Q: What does HSE06 give for NaAgTe in P6₃mc?
A: The computed lowest direct bandgap is 1.18 eV.

Task: estimate the r²SCAN result for BaAgP in P6₃/mmc.
Answer: computed lowest direct bandgap 0.79 eV

Q: What does r²SCAN give for AgCrGeS₄ in Imma?
A: The computed lowest direct bandgap is 0.50 eV.

Q: What does HSE06 give for Pb(PF6)2 in P-4m2?
A: The computed lowest direct bandgap is 8.26 eV.

Q: What does HSE06 give for K4SeS in P4/mmm?
A: The computed lowest direct bandgap is 3.10 eV.

Task: estimate the HSE06 result for BiCO₂I₃ in P4mm.
Answer: computed lowest direct bandgap 1.66 eV

Q: What does HSE06 give for Cu₃TaTe₄ in P4̄3m?
A: The computed lowest direct bandgap is 2.32 eV, the crystal density is 6.70 g/cm^3 and the E_compound − E_competing phases is -116 meV atom⁻¹.

Q: What does HSE06 give for PdGeS in Pca2₁?
A: The computed lowest direct bandgap is 0.97 eV.

Q: What does r²SCAN give for TlReO4 in P213 (no spin)?
A: The computed lowest direct bandgap is 4.18 eV.

Q: What does HSE06 give for K₃AuSe₂ in R3̄c?
A: The computed lowest direct bandgap is 3.27 eV.

Q: What does r²SCAN+rVV10 give for LiCuThI₆ in R3?
A: The computed lowest direct bandgap is 2.72 eV.

As measured, ZrCl4 (monoclinic, P2/c) has a density of 2.803 g/cm³ (288 K).
Task: estimate the HSE06+D3 result for ZrCl₄ in Pca2₁.
Answer: computed lowest direct bandgap 4.91 eV, crystal density 2.89 g/cm^3 and E_compound − E_competing phases -406 meV atom⁻¹

Task: estimate the HSE06 result for RbSnSiH in P3m1.
Answer: computed lowest direct bandgap 1.55 eV, crystal density 3.71 g/cm^3 and E_compound − E_competing phases 55 meV atom⁻¹

Q: What does HSE06 give for Sr₂ScTaO₆ in C2/m?
A: The computed lowest direct bandgap is 5.09 eV.

Experimentally, BiI (C2/m) has a band gap of 0.17 eV (roughly, a direct gap, at 80 K, by angle-resolved photoemission, on a single crystal).
Task: estimate the HSE06 result for α-BiI in C2/m.
Answer: computed lowest direct bandgap 1.22 eV

Task: estimate the HSE06 result for sulvanite-type Cu3TaSe4 in P-43m.
Answer: computed lowest direct bandgap 2.98 eV